Sc₂TaNbO₈ [P2, #3], sheared by +4.5% between the [010] and [100] axes; PBE (remark: doubtful); hole mass (harmonic mean over directions) 3.586 m_e
Cu2ZnSnSe4 [I-42m], at 4 GPa; PET-OMat-S (machine-learned potential); volume 22 Å³/atom; vs experiment: Cu2ZnSnSe4 (I-42m) at ambient pressure: volume = 22.93 Å³/atom (diffraction)
AlNO₄ [P3₂21, #154]; PBE; calculated smallest direct gap 5.436 eV
Ba₂LiScO₄ [P4/mmm, #123]; PBEsol; hole mass (harmonic mean over directions) 0.928 m_e
ordered Sn₀.₀₆₂₅Ge₀.₁₈₇₅Si₀.₇₅ [Cm, #8], under biaxial strain of +2.4% in the (100) plane; PBEsol; energy relative to the unstrained cell 12.37 meV/atom; mean in-plane stress, positive in tension 3.791 GPa
sodium tetrathioantimonate (Na₃SbS₄) [I4̄3m, #217]; GLLB-SC; calculated band gap 3.7 eV
Mg₂MnSe₃ [C2/m, #12], under biaxial strain of +2% in the (100) plane, other dimensions fixed; PBEsol; calculated band gap 0.9 eV
CaTl₃ [Pm3̄m, #221]; CHGNet 0.3.0 (machine-learned potential); volume 29 Å³/atom; vs experiment: volume = 27.54 Å³/atom (diffraction)